Computed values

1. AlB2-type tantalum diboride: DFT (PBEsol) density of states within about 0.4 eV of the Fermi energy 0.323 states/eV per atom
2. monoclinic SnTeSe (space group C2/m): PBE+D3(BJ) calculated energy band gap 0.0 eV
3. Mg6O4SeS (space group P-3m1), 1 + 1 superlattice: LDA (VWN) density of states within about 0.4 eV of the Fermi energy 0.046 states/eV per atom
4. orthorhombic ordered Ba₀.₅Sr₀.₅Zr₀.₅Ti₀.₅O₃ (space group Pmm2), 2:2 superlattice: r2SCAN meta-GGA mean atomic volume 14 Å3/atom
5. monoclinic CuNiInSb (space group Pm), 1:1 superlattice: SevenNet-0 (machine-learned potential) bulk modulus 90 GPa
6. BiSbSeTe2, sheet, two layers, parallel, Te over Se: PBE+D3(BJ) adhesion energy between the two layers 0.434 J m-2
7. monoclinic MgGeO₃ (magnesium metagermanate) (space group Cm): r2SCAN meta-GGA calculated energy band gap 0.8 eV [experiment: MgGeO3 (Pbca): optical gap 5.68 eV (polycrystal, 295 K, diffuse reflectance)]
8. GeSb₂Se₄, 2D sheet, bilayer, 180° twist, Se above subsurface Se: rev-vdW-DF2 cell parameter a 3.998 Å, average nearest-neighbor distance ⟨dNN⟩ 2.787 Å, out-of-plane distance between the outermost atoms 23.75 Å, distance between the centres of the two layers 13.26 Å
9. monoclinic Na₂BiSbS₃Te (space group Cm), 2:2 superlattice: DFT (PBE) ΔEf -0.6 eV/atom
10. orthorhombic MnCoPt₃Ni₃ (space group Pmmm), 2:2 superlattice: revPBE calculated energy band gap 0.0 eV
11. rhombohedral ordered LiTa₀.₅Nb₀.₅O₃ (space group R3), 1:1 superlattice: DFT (PBEsol) (remark: doubtful) me* 1.34 mₑ
12. W2SSe3 (space group P-3m1): GFN1-xTB (tight binding) mean atomic volume 18 Å3/atom